compound & symmetry & system & theory & remark & result & experiment \\
\hline
trigonal C2GeSi2Sn & P3m1 & point defect V_Sn^{×}, relative to the pure elements, supercell of 24 atoms & r²SCAN & - & formation energy 4.28 eV & - \\
PdSi (palladium monosilicide) & - & (100)-oriented slab, thickness ~11 Å, Ge replacing the outermost Si atoms & GGA-PBE & - & work function 4.66 eV & - \\
rhombohedral ZnSnN2 (zinc tin nitride) & R3m & point defect O_N (next to 3 Sn and 1 Zn), substitution level 1/14 & GGA-PBEsol & - & substitution energy -1.75 eV & - \\
monoclinic In2Ni3Sb2 & C2/m & - & PET-OMat-S (machine-learned potential) & without LO-TO splitting & highest zone-center phonon frequency 239 cm⁻¹ & - \\
(11-20)-oriented ferroelectric lithium tantalate surface & R3c & 5.2 Å thick film & r2SCAN+rVV10 & - & surface energy 1.39 J/m² & - \\
monoclinic MoTe4W & Cm & 2D slab, 3 monolayers & HSE06@PBE & doubtful & ionization potential 4.77 eV & - \\
CdInAlO4 & R3m & - & PBE+D3 & - & hole mass (harmonic mean over directions) 3.013 m_e & - \\
AlN (aluminum nitride) & - & (10-10)-oriented slab, thickness ~8 Å, B replacing the outermost Al atoms & GGA-PBEsol & - & electron affinity 3.22 eV & - \\
(110)-oriented zinc-blende ZnSe surface & F-43m & 8.0 Å thick film & GGA-PBE & doubtful: it includes the strain energy of another functional's geometry & surface energy 0.38 J/m² & surface energy = 0.6 J/m² ((110) face, fracture energy, fracture experiments) \\
rhombohedral Sb2Se2Te & R3m & 2D slab, 3 monolayers & PBE+D3 & doubtful & ionization potential 5.48 eV & - \\
rhombohedral STeW & R3m & - & SevenNet-0+D3(BJ) (machine-learned potential) & - & volume 20.8 Å³ per atom & - \\
(110)-oriented B2 rubidium chloride surface & - & 8.2 Å thick film & HSE06@PBE & - & computed band gap 5.45 eV & bulk RbCl (Fm-3m): band gap = 8.5 eV \\
monoclinic AlAsGaInSb2 & Pm & point defect Sb_Ga^{×} (site 1 of 2), 24 atoms per supercell & GGA-PBE & - & computed gap between filled and empty levels 0.000 eV & - \\
CoAuIn2Al2 & R-3m & - & GGA-PBE & - & lattice constant a 4.214 Å; lattice constant c 23.44 Å; density 7.457 g/cm³; mean distance to the nearest neighbour 2.554 Å; shortest distance between two atoms 2.496 Å & - \\
Sr2HfZrO6 & P21/c & (001) surface, 5.9 Å film & GGA-PBE & - & ionization potential 4.96 eV & - \\
(11-20)-oriented hexagonal C2NbTa surface & P-6m2 & 9.2 Å thick film & GGA-PBEsol & - & density of states at the Fermi level 0.360 states/eV per atom & - \\